With r2SCAN+rVV10, we obtain for GdNiPtZn3 (space group R3m) an average volume per atom of 15.0 A^3/atom. With HSE06 hybrid DFT, we obtain for chalcopyrite cadmium germanium diarsenide a computed direct band gap of 0.52 eV. Measurements on it find a band gap of 0.57 eV. With r2SCAN+rVV10, we obtain for Cu3 La3 Sb4 (space group I-43d, cubic) a computed E_gap of 0.41 eV. Calculations on Cs3 Mn1 O3 (space group P-1, triclinic) with r2SCAN meta-GGA yield an average volume per atom of 24.5 A^3/atom. Calculations on NaGaH4 (space group Cmcm) with DFT (PBE) yield a shear modulus G of 7.3 GPa and an elastic modulus of 18 GPa. Calculations on RbCuCoF7 (space group Pm) with r2SCAN+U yield a formation energy of -2.18 eV/atom. Calculations on hexagonal trisodium antimonide with diffusion Monte Carlo on cohesion (with LDA's fixed nodes) yield an E_coh (DMC) of 2.05 eV/atom. Calculations on Ba1 F1 Li1 Te1 (space group P4/nmm, tetragonal) with HSE06 hybrid DFT yield an average volume per atom of 24.7 A^3/atom.